| formula | space group | case | method | result | experimental value |
|---|---|---|---|---|---|
| BaSrCu12O8 | P3121 | - | r2SCAN+U | G 10 GPa; Young modulus 28 GPa | - |
| ZrSnO4 | P2/c | - | r²SCAN | κph,a (300 K, r2SCAN BTE) 14.30 W/mK; b-axis lattice thermal conductivity at 300 K from the Boltzmann transport equation with r2SCAN 10.29 W/mK; r2SCAN BTE lattice thermal conductivity along c at 300 K 13.80 W/mK; phonon mean free path at 50% cumulative lattice thermal conductivity at 300 K (BTE, r2SCAN) 50.3 nm; isotope-pure κph at T = 300 K, averaged over directions (BTE, r2SCAN) 13.00 W/mK; four-phonon contribution to the total scattering rate of heat-carrying phonons at 300 K (BTE, r2SCAN) 2.7 % | - |
| Tl3MoNF5 | P1 | - | r2SCAN+U | calculated minimum direct energy gap 2.83 eV | - |
| stannite Ag2ZnGeS4 | - | - | r²SCAN | density ρ 4.67 g cm⁻³; E_compound − E_competing phases 30 meV/atom; crystal binding energy relative to isolated atoms 3.32 eV atom⁻¹ | Ag2ZnGeS4 (tetragonal): density = 4.6799 g/cm³ (calculated from X-ray cell) |
| Fe3Ge2O8 | C2/m | - | r2SCAN+U | V/N 11.7 A^3/atom | Fe3Ge2O8 (P21/c): volume = 11.06 Å³/atom (diffraction) |
| Pd2B(0 1 0) surface | Pnnm | - | r²SCAN | surface energy 1.71 J/m² | - |
| Zr3TiO8 | P21/c | - | r2SCAN+rVV10 | V/N 11.4 A^3/atom | - |
| Cu2InAlSe3S | P1 | - | HSE06 | calculated minimum direct energy gap 1.60 eV | - |
| HgCdAs4 | Pc | - | r2SCAN+rVV10 with the gap of HSE06, with independent particles | optical constant k of the film at 365 nm 1.79; film refractive index at 365 nm 3.17 | - |
| Bi2TiO5 | Cmc21 | - | r²SCAN | incompressibility 39 GPa | - |
| Cs2HgSiTe4 | Fddd | - | r2SCAN+rVV10 | density ρ 5.18 g cm⁻³; E_compound − E_competing phases -2 meV/atom; crystal binding energy relative to isolated atoms 2.83 eV atom⁻¹ | - |
| GaAl(BO3)2 | R-3 | (10-14) surface | r²SCAN | surface energy 0.96 J/m² | - |
| Zn3Be2S5 | I-4m2 | bands: hse06, direction: fastest, kelvin: 300, field: 100, length: 50 | ensemble Monte Carlo (on r2SCAN's valleys corrected by HSE06) | electron mobility parallel to the electric field (Monte Carlo) 210 cm2/V·s | - |
| ScZr2B4C | R-3m | - | r²SCAN | phonon-limited resistivity at 300 K along the most conductive direction (r2SCAN) 14.63 μΩ cm | - |
| LiNbWO6 | R3 | - | r²SCAN | incompressibility 91 GPa | - |
| Rb3Bi2SbF12 | Pna21 | - | r²SCAN | incompressibility 30 GPa | - |
| Ag2CdSiTe4 | Pc | - | HSE06+D3 | V/N 29.9 A^3/atom | - |
| Ta2VMn3 | P-3m1 | - | r²SCAN | transport spin polarisation Pt (negative for minority spin) 0.00 %; lowest plasma frequency ωp along any direction 4.62 eV; maximum plasma frequency over all directions 4.63 eV; product of bulk resistivity and electron mean free path 15.8 10⁻¹⁶ Ω m²; ρλ along the best axis 15.7 10⁻¹⁶ Ω m²; highest ρλ among the transport axes 15.8 10⁻¹⁶ Ω m² | - |
| MnNiSn(1 1 2) surface | Cmcm | - | r²SCAN | vacuum work function 4.34 eV | - |
| stannite-type Cu2ZnGeTe4 | - | - | r²SCAN | enthalpy of formation -0.23 eV atom⁻¹ | - |
| ZnTh6S4 | Cmcm | - | r²SCAN | enthalpy of formation -1.47 eV atom⁻¹ | - |
| Lu4Mo5Re3 | R-3m | - | r²SCAN | V/N 18.6 A^3/atom | - |
| ScNbN2 | R-3m | - | r²SCAN | density ρ 6.32 g cm⁻³; crystal binding energy relative to isolated atoms 6.74 eV atom⁻¹; total DOS at the Fermi energy 0.361 per eV per atom | - |
| CaCuZn4 | P-6m2 | - | GGA-PBEsol | incompressibility 80 GPa | - |
| Hg2Be9Te9 | P3m1 | temperature: 300 | r²SCAN | isotope-pure κph at T = 300 K, averaged over directions (BTE, r2SCAN) 15.14 W/mK; four-phonon contribution to the total scattering rate of heat-carrying phonons at 300 K (BTE, r2SCAN) 10.9 %; phonon mean free path at 50% cumulative lattice thermal conductivity at 300 K (BTE, r2SCAN) 56.5 nm | - |
| LiSr9Zn4Sb9 | Pmc21 | without spin polarization | r2SCAN+rVV10 | density ρ 5.12 g cm⁻³; crystal binding energy relative to isolated atoms 3.23 eV atom⁻¹ | - |
| HgIn2GaS3 | P-3m1 | - | HSE06+D3 | calculated band gap Eg 0.12 eV | - |
| Mg2Ti2XeF14 | P-1 | - | r²SCAN | net magnetization 0.00 μ_B/atom | - |
| MgZn3O4 | P63mc | shells: O 2p Zn 3d | PBEsol-1/2 on O 2p and Zn 3d | difference between the direct and fundamental band gaps (PBEsol-1/2 on O 2p and Zn 3d) 0.00 eV | - |
| Be7SiN6 | Pmm2 | - | r²SCAN | density ρ 2.89 g cm⁻³; E_compound − E_competing phases 91 meV/atom; crystal binding energy relative to isolated atoms 5.46 eV atom⁻¹ | - |
| Lu4Bi3Te | Pm-3m | - | r2SCAN+rVV10 | density ρ 10.43 g cm⁻³; E_compound − E_competing phases -13 meV/atom; crystal binding energy relative to isolated atoms 4.59 eV atom⁻¹; total DOS at the Fermi energy 0.23 per eV per atom | - |
| Cs2CaSnCl6 | P4 | start: r²SCAN | GW (G0W0@r2SCAN) | calculated band gap Eg 4.63 eV | - |